First-principles data

Experiment gives RbF (Fm-3m) a volume of 22.43 Å³/atom (diffraction).
Q: What does PET-OMAD-S (machine-learned potential) give for B1 rubidium fluoride?
A: The volume is 22.1 Å³/atom.

Task: estimate the GGA-PBEsol result for AgCuIn2 (Pmm2, no. 25) (remark: without LO-TO splitting).
Answer: top optical phonon 175 cm-1

Q: What does vdW-DF2 give for Pt7Sb (Fm-3m, no. 225)?
A: The volume is 18.4 Å³/atom.

Q: What does PW91 give for rock-salt calcium sulphide (at 1 GPa)?
A: The mean electron mass is 0.40 m_e.

Q: What does r²SCAN give for AlB2-type niobium diboride?
A: The density of states within about 0.2 eV of the Fermi level is 0.332 states/eV per atom, the mean Fermi velocity is 8.486 10⁵ m/s, the Drude plasma energy (mean over directions) is 8.679 eV, the Drude plasma energy (in the basal plane) is 8.555 eV, the Drude plasma energy (along c) is 8.922 eV and the resistivity times mean free path, ρλ (mean over directions) is 5.985 10⁻¹⁶ Ω m².

Q: What does r²SCAN give for scandium monoselenide (P63/mmc, no. 194) (on the lattice of ScTe)?
A: The bulk modulus is 27 GPa.

Q: What does GGA-PBEsol give for ZrNb2C3 (P-3m1, no. 164) (on the lattice of TaNb2C3)?
A: The mean distance to the nearest neighbour is 2.212 Å and the mean distance from the Zr site to its 6 nearest neighbours is 2.266 Å.

Q: What does GGA-PBEsol give for CdPb (P4/mmm, no. 123)?
A: The density of states within about 0.4 eV of the Fermi level is 0.401 states/eV per atom, the shear modulus (Hill average) is 9.27 GPa, the Young's modulus (Hill average) is 26.22 GPa, the highest zone-centre vibration of the computed cell is 99.19 cm⁻¹, the Poisson's ratio (Hill average) is 0.414 and the longitudinal speed of sound in a polycrystal is 2.491 km/s.